DFT results

Formula; Symmetry; Case; Functional; Remark; Result; experiment
InYN2; P4/mmm; (110)-oriented surface, 9.5 Å film; DFT (PBEsol); -; "mean distance to the nearest neighbour 2.311 Å; distance between the film's outermost nuclei 7.166 Å; shortest distance between two atoms 2.276 Å"; -
Cd3MgZn2S4Se2; P3m1; -; DFT (PBEsol); -; formation energy -0.7 eV/atom; -
TiSiC2; P3m1; -; DFT (PBE); -; computed band gap 1.0 eV; -
Sc2O3; R-3c; -; BLYP; -; "computed widest gap near the Fermi level 4.082 eV; computed gap between filled and empty levels 4.082 eV"; Sc2O3 (Ia-3): band gap 5.7 eV
ZnMgO2; P3m1; Ga atom occupying a Zn lattice site (site 1 of 2), 25% Ga; SCAN; -; computed gap between filled and empty levels 0.000 eV; -
altaite (PbTe); -; (001)-oriented surface, 9.7 Å film; DFT (PBEsol); -; ionization potential 4.5 eV; PbTe (Fm-3m): ionisation energy 5 eV (photoemission threshold)
zincblende ZnS; F-43m; -; DFT-LDA; -; volume 18 Å³/atom; volume 20.51 Å³/atom (diffraction)
Zn4MgS4Se; R3m; -; DFT (PBEsol); -; formation energy -0.9 eV/atom; -
Cd2PI; R3m; (11-20)-oriented surface, 4.3 Å film; HSE06@PBE; -; computed smallest direct gap 3.235 eV; -
rocksalt MgSe; -; -; DFT (PBEsol); -; "mean electronic relative permittivity 6.635; long-wavelength refractive index (mean over directions) 2.576; birefringence (extraordinary less ordinary index) 0.000"; electronic permittivity 5.95 (rock-salt), refractive index 2.44 (rock salt, at 589 nm)
Ga2In4AsP2Sb3; P1; -; WC; doubtful: it includes the strain energy of another functional's geometry; energy of mixing from In4Ga2P3Sb3 and In4Ga2As3Sb3 in the C2 structure -0.645 meV/atom; -
B3N2P; Cm; -; DFT-LDA; -; density of states within about 0.2 eV of the Fermi level 0.215 states/eV per atom; -
GeSb2Te4; R3m; ultrathin sheet, 1 layer; DFT-LDA; doubtful; ionization potential 5.3 eV; -
Zn2CdS2Se; I-4m2; (100)-oriented surface, 5.9 Å film; PBEsol+D3(BJ); doubtful: it includes the strain energy of another functional's geometry; surface energy 0.7 J/m2; -
VNbN2; P-6m2; (11-20)-oriented surface, 7.2 Å film; PET-OMat-S (machine-learned potential); -; surface energy 2.1 J/m2; -
Mo2WS6; Cm; ultrathin sheet, 4 layers; PBE+D3(BJ); -; cleavage energy 0.6 J/m2; -
B3 ZnO; -; -; r2SCAN meta-GGA; -; computed band gap 1.1 eV; band gap 3.27 eV (zinc blende)
TiMgN2; Pnma; (001)-oriented surface, 3.6 Å film; PBE+rVV10L; -; ionization potential 4.7 eV; -
wurtzite AlN; P63mc; (10-10) surface, 5.4 Å film; HSE06 hybrid DFT; -; ionization potential 6.5 eV; AlN (P63mc): ionisation energy 9.5 eV (air-exposed epitaxial film, unchanged after sputter and anneal, synchrotron ARUPS)
PbMg; C2/m; (100)-oriented surface, 16.4 Å film; vdW-DF2; -; work function 3.5 eV; -
thortveitite-type Sc2Si2O7; -; Sn atom occupying a Sc lattice site, 1 in 10; r2SCAN meta-GGA; -; "net spin moment of the cell 1 μB; largest spin moment on one atom 0.185 μB"; -
B19 PtMo; -; (100)-oriented surface, 11.2 Å film; PBE+SOC; -; work function 5.0 eV; -
Ti2CaPbO6; Pmm2; F atom occupying an O lattice site (site 2 of 4), 8.33% F; DFT (PBEsol); doubtful: the cells may differ in a second way, such as a distortion that only some of them made, so their differences needn't come from the stated change; "lattice constant a 3.897 Å; lattice constant b 7.814 Å; lattice constant c 3.869 Å; mean distance from the doped site to its 2 nearest neighbours 2.127 Å; change in volume per atom -6.693 %"; -
PtVSi; F-43m; (110)-oriented surface, 10.2 Å film; DFT-LDA; -; work function 4.9 eV; -